Within HSE06, wurtzite AlN (#186) (remark: without LO-TO splitting) is found to have a top optical phonon of 745 cm-1. As measured, AlN (F-43m) has a highest zone-centre phonon of 646 cm⁻¹ (film, infrared spectroscopic ellipsometry).
Within revTPSS, B1 RbI (remark: without LO-TO splitting) is found to have a top optical phonon of 66 cm-1. As measured, RbI (Fm-3m) has a highest zone-centre phonon of 76 cm⁻¹ (film, far-infrared transmission).
beta-MnS (F-43m) was studied in r2SCAN+rVV10 (remark: without LO-TO splitting), where its top optical phonon equals 292 cm-1. Experiment gives MnS (rock salt, Fm-3m) a highest zone-centre phonon of 185 cm⁻¹ (infrared reflectance).
diamond cubic Si (Fd-3m) was studied in PET-OMAD, harmonic, on a structure that the potential relaxed and DFT didn't (remark: without LO-TO splitting), where its top optical phonon equals 506 cm-1. As measured, it has a highest zone-centre phonon of 15.56 THz (diamond, Raman spectroscopy).
Within HSEsol, delafossite CuGaO2 (remark: without LO-TO splitting) is found to have a top optical phonon of 750 cm-1. In the lab, it shows a highest zone-centre phonon of 729 cm⁻¹ (rhombohedral delafossite, Raman spectroscopy).
antimonselite (Sb2Se3) was studied in PET-OMat, harmonic, on a structure that the potential relaxed and DFT didn't (remark: without LO-TO splitting), where its top optical phonon equals 222 cm-1. Experiment gives it a highest zone-centre phonon of 213.3 cm⁻¹ (orthorhombic Pbnm, single crystal, Raman spectroscopy).
Within PET-MAD, harmonic, on a structure that the potential relaxed and DFT didn't, YAG (Y3Al5O12) (remark: without LO-TO splitting) is found to have a top optical phonon of 852 cm-1. As measured, Y3Al5O12 (Ia-3d) has a highest zone-centre phonon of 857 cm⁻¹ (garnet, powder, 300 K, Raman spectroscopy).
Within PET-OMat, harmonic, on a structure that the potential relaxed and DFT didn't, YVO4 (#141) (remark: without LO-TO splitting) is found to have a top optical phonon of 866 cm-1. When it is measured, the highest zone-centre phonon is 891.1 cm⁻¹ (Raman).
hausmannite (Mn3O4) was studied in BEEF-vdW (remark: without LO-TO splitting), where its top optical phonon equals 579 cm-1. Experimentally, it has a highest zone-centre phonon of 660 cm⁻¹ (tetragonal spinel, single crystal, 300 K, Raman scattering).
Within PET-OMat, harmonic, on a structure that the potential relaxed and DFT didn't, zinc-blende CdTe (#216) (remark: without LO-TO splitting) is found to have a top optical phonon of 130 cm-1. Experimentally, CdTe (F-43m) has a highest zone-centre phonon of 141 cm⁻¹ (Raman scattering).
Within r2SCAN+D4, alpha-Li2IrO3 (#12) (remark: without LO-TO splitting) is found to have a top optical phonon of 631 cm-1. As measured, it has a highest zone-centre phonon of 640 cm⁻¹ (powder, micro-Raman).
anosovite-type Ta3N5 was studied in r2SCAN-L (remark: without LO-TO splitting), where its top optical phonon equals 882 cm-1. Experiment gives Ta3N5 (orthorhombic Ta3N5, Cmcm) a highest zone-centre phonon of 910 cm⁻¹ (film, 300 K, Raman spectroscopy).
stibnite Sb2S3 was studied in PBEsol, harmonic, on the crystal relaxed again in that (remark: without LO-TO splitting), where its top optical phonon equals 324 cm-1.
Within optB88-vdW, orthorhombic NdGaO3 (remark: without LO-TO splitting) is found to have a top optical phonon of 648 cm-1.
Within PBE0, inverse spinel MgFe2O4 (#74) (remark: without LO-TO splitting) is found to have a top optical phonon of 719 cm-1.
cubic diamond (C) was studied in vdW-DF3-opt2 (remark: without LO-TO splitting), where its top optical phonon equals 1298 cm-1. Experiment gives it a highest zone-centre phonon of 1332 cm⁻¹ (diamond, single crystal, Raman).